Computed values

| Formula | Symmetry | System | experiment | Theory | Remark | Result |
|---|---|---|---|---|---|---|
| wurtzite magnesium oxide(10-10) slab | P63mc | film 11.4 angstroms in thickness | MgO (Fm-3m): mean surface energy 1 J/m² (298 K) | PBEsol+D3(BJ) | doubtful: it includes the strain energy of another functional's geometry | surface energy 1.87 J/m2 |
| delafossite CuLaO2(11-20) slab | - | film 3.8 angstroms in thickness | - | DFT-PBE | doubtful: it includes the strain energy of another functional's geometry | surface energy 0.60 J/m2 |
| ordered YSc0.5In0.5N2 | I4/mmm | neutral yttrium vacancy, periodic cell with 32 atoms | - | DFT (LDA) | doubtful: the moment doesn't fit the electron count, so bands are partly filled on this k-mesh | net spin moment of the cell 1.321 μB; largest spin moment on one atom 0.251 μB |
| ordered Ta0.5Nb0.5C(110) slab | P4/mmm | film 6.7 angstroms in thickness | - | RPBE | - | work function 3.18 eV |
| MoSSe | P63mc | - | - | PBE+D3(BJ) | - | lattice constant a 3.210 Å; lattice constant c 12.36 Å |
| RuMn2Ge(100) slab | Ama2 | film 4.1 angstroms in thickness | - | RPBE | - | density of states within about 0.2 eV of the Fermi level 0.985 states/eV per atom; spin polarisation near the Fermi level -10.60 %; largest spin moment on one atom 2.877 μB |
| ordered Ga0.8Al0.2As | Cm | - | Ga0.8Al0.2As (alloy, F-43m): band gap 1.76 eV (film, low temperature, -400 mV bias, photocurrent onset) | MS2 | - | calculated smallest direct gap 1.102 eV |
| YScInN3 | I4mm | - | - | AM05 | - | hole mass (harmonic mean over directions) 0.367 m_e |
| Mo7TiN8 | P3m1 | neutral antisite titanium on the molybdenum sublattice (site 1 of 3), periodic cell with 32 atoms | - | DFT-PBE | - | density of states within about 0.4 eV of the Fermi level 0.466 states/eV per atom |
| L12 Pb3La(111) slab | Pm-3m | film 11.5 angstroms in thickness | - | RPBE | - | work function 3.34 eV |
| CdPbSSe(11-20) slab | R3m | film 10.6 angstroms in thickness | - | BLYP | - | electron affinity 3.26 eV |
| TaMoSSe3 | P3m1 | neutral Mo vacancy, 24-atom cell | - | rev-vdW-DF2 | - | density of states within about 0.4 eV of the Fermi level 0.684 states/eV per atom |
| InCdScO4(11-20) slab | R3m | film 6.8 angstroms in thickness | - | DFT (LDA) | - | calculated band gap 1.65 eV |
| wurtzite aluminum nitride | P63mc | neutral aluminum vacancy, periodic cell with 36 atoms | - | DFT (LDA) | - | net spin moment of the cell 3 μB; largest spin moment on one atom 0.401 μB |
| Sc2InGa2N5 | Cm | - | - | DFT-PBE | - | mean distance from Ga to its 5 nearest neighbours 2.150 Å |
| GaIn5N6 | P3m1 | nitrogen-site oxygen (site 6 of 6), 16.7% O doping | - | DFT-PBE | - | lattice constant a 3.537 Å; lattice constant c 17.33 Å; mean distance from the doped site to its 4 nearest neighbours 2.233 Å; change in volume per atom 1.736 % |
| CuPt-ordered In0.5Ga0.5Sb | - | indium-site tin, 14.3% Sn doping | - | DFT (LDA) | - | lattice constant a 4.420 Å; lattice constant c 21.75 Å; mean distance from the doped site to its 4 nearest neighbours 2.794 Å; change in volume per atom 0.999 % |
| KO3Cl phase II | R3m | neutral O vacancy, 45-atom cell | undoped KO3Cl (P21/m): band gap 8.0 eV (reflection and photoemission yield spectra) | DFT-PBEsol | - | calculated widest gap near the Fermi level 3.368 eV; calculated gap between filled and empty levels 3.368 eV |
| Bi2Mg2Ca(0001) slab | P-3m1 | film 15.2 angstroms in thickness | - | PBEsol+D3(BJ) | doubtful: it includes the strain energy of another functional's geometry | surface energy 0.82 J/m2 |
| rock-salt magnesium sulfide | - | neutral magnesium vacancy, magnesium-rich, 32 atoms/cell | - | PET-MAD-S 1.6 (machine-learned potential) | - | formation energy 5.58 eV |
| NbSiC2 | P3m1 | (11-20) surface, 8.0 Å film | - | DFT-PBE | - | mean distance to the nearest neighbour 1.924 Å; distance between the film's outermost nuclei 6.809 Å; shortest distance between two atoms 1.779 Å |
| lithium thiogallate | - | thin film exposing the (11-20) face, ~8 Å thick, indexed on the ordered crystal's axes, outermost S replaced by Se | - | PBE0@PBE | - | calculated band gap 3.77 eV |
| Mo2NiB2 | Immm | (010) surface, 4.5 Å film | - | DFT-PBEsol | doubtful: it includes the strain energy of another functional's geometry | surface energy 3.43 J/m2 |
| ordered In0.5Ga0.5N(100) slab | Pmn21 | film 8.5 angstroms in thickness | - | DFT-PBE | - | mean distance to the nearest neighbour 1.977 Å; distance between the film's outermost nuclei 7.125 Å; shortest distance between two atoms 1.856 Å |